Calculated properties

orthorhombic cadmium metavanadate [Amm2] / DFT (PBEsol) / lowest ω_opt(Γ) (< 0 if imaginary): 43.81 1/cm / average high-frequency dielectric constant: 3.771 / n∞ (orientational average): 1.942
ZnGeP2 [P-4m2] / vdW-DF-cx (remark: doubtful: the gap is so narrow that the bands may be crossed or inverted) / calculated band gap Eg: 0.1 eV; vs expt.: ZnGeP2 (I-42d): band gap 2.0 eV (single crystal, absorption edge and electroreflectance)
Na2RuBr6 [R-3] / DFT (PBEsol) (remark: doubtful: it includes the strain energy of another functional's geometry) / formation enthalpy: -1.0 eV atom⁻¹
rhombohedral GeSi6C [R3m], +2.4% uniaxial strain along [1-100], other dimensions held / BEEF-vdW / electronic DOS in a window of about ±0.2 eV centered on the Fermi energy: 0.043 states/eV per atom / E_strain: 5.580 meV/atom / uniaxial stress σ (positive in tension): 4.010 GPa
elpasolite Cs2NaLuBr6 [Fm-3m] / LAK (remark: doubtful: it includes the strain energy of another functional's geometry) / formation enthalpy: -2.2 eV atom⁻¹
tetragonal Pd2Nb3 [I4/mmm], +1.5% biaxial strain in the (001) plane / r2SCAN meta-GGA (remark: without LO-TO splitting) / highest optical phonon frequency at Γ: 235 1/cm
monoclinic HfSn2GeAs4 [Cm] / HSE06 hybrid DFT / crystal density: 5.603 g/cm^3 / average distance from each atom to its closest neighbor: 2.506 Å / a-axis length: 11.42 Å / b-axis length: 7.314 Å / unit-cell parameter c: 6.630 Å / interaxial angle β in the conventional cell: 122.5 °
Y4ZrAl5 [P4/mmm] / r2SCAN+rVV10 / electronic DOS in a window of about ±0.2 eV centered on the Fermi energy: 0.531 states/eV per atom
monoclinic Pt3S2O2Te2 [Cm] / r2SCAN meta-GGA / B0: 54 GPa
CsAcTeSe [R3m], -1% uniaxial strain along [11-20] / r2SCAN meta-GGA / lowest ω_opt(Γ) (< 0 if imaginary): 46.01 1/cm / average high-frequency dielectric constant: 4.788 / n∞ (orientational average): 2.188
GeSe [Cmcm], on the lattice of GeTe / mBEEF / electronic DOS in a window of about ±0.2 eV centered on the Fermi energy: 0.062 states/eV per atom
rhombohedral ordered Ga0.4Al0.6P0.4Sb0.6 [R3m], at 3 GPa / DD-RSH-CAM / calculated band gap Eg: 1.0 eV
tetragonal NiMgO2 [P4/mmm] / SOGGA / electronic DOS in a window of about ±0.2 eV centered on the Fermi energy: 0.417 states/eV per atom / average Fermi velocity: 4.480 10⁵ m/s / maximum local spin moment: 0.055 μB
cubic MgBa3O [Pm-3m], -1% biaxial strain in the (001) plane / r2SCAN meta-GGA / average volume per atom: 35 A^3/atom
monoclinic ordered HfPtZn0.5Hg0.5 [C2/m] / TM / formation enthalpy: -0.7 eV atom⁻¹
β-cristobalite AlPO4 [F-43m] / PBEsol+U / average volume per atom: 18 A^3/atom; vs expt.: AlPO4 (P3221): volume 12.88 Å³/atom (298 K, diffraction)